Computed values

RuRhPtAl3 (No. 38) by PET-OMAD-S (machine-learned potential) -> average volume per atom 13.4 Å3/atom
HfTiSe4 (P2/m), +1% biaxial strain in the (100) plane by rVV10 -> average volume per atom 24.4 Å3/atom
Mg2La (Fd-3m) by HSE -> average volume per atom 28.5 Å3/atom; vs measured: volume = 28.14 Å³/atom (diffraction)
CdAlGaSe3Te (P1) by GGA-PBEsol -> εs 10.6
MgCd2ZnO4 (No. 74) by LDA (remark: doubtful: the gap is so narrow that the bands may be inverted) -> hole effective mass mh* harmonically averaged over directions 0.716 m_0
Nb4Rh4Sn3Sb (No. 215), +0.5% biaxial strain in the (111) plane by PET-OMat-S (machine-learned potential) -> E_strain 0.861 meV per atom, half-trace of the in-plane stress tensor (compression negative) 1.315 GPa
normal spinel magnesium aluminum oxide by optB88-vdW -> theoretical smallest direct gap 5.589 eV
V2In (No. 139) by r²SCAN -> calculated density 7.556 g/cm³, average nearest-neighbor distance ⟨dNN⟩ 2.625 Å, lattice parameter along the a axis 3.184 Å, lattice parameter c 9.393 Å, average distance from the In site to its 14 nearest neighbors 2.973 Å
bismuthinite (bismuth(III) sulfide) (No. 62), +1.5% biaxial strain in the (100) plane by evGW0@r2SCAN -> theoretical Eg 1.92 eV; vs measured: unstrained Bi2S3 (orthorhombic, Pnma): band gap = 1.3 eV
Mg6In2O (No. 123) by r2SCAN+rVV10 -> heat of formation -0.65 eV per atom
Nb2Se3 (No. 11) by GGA-PBEsol (remark: without LO-TO splitting) -> highest optical phonon frequency at Γ 314 cm⁻¹
La5Cu (No. 123) by GGA-PBEsol -> average volume per atom 29.8 Å3/atom
Be3MgS3Se (No. 156) by r2SCAN+SOC (remark: doubtful) -> electron band mass 0.53 m_0
Mg2CuGaTe4 (No. 121) by LDA -> heat of formation -0.49 eV per atom
GeSi5 (No. 12) by MACE-MPA-0 (machine-learned potential) (remark: without LO-TO splitting) -> highest optical phonon frequency at Γ 413 cm⁻¹
WRe2S5Te (No. 8) by HSE06+D3(BJ) (remark: doubtful) -> theoretical smallest direct gap 0.886 eV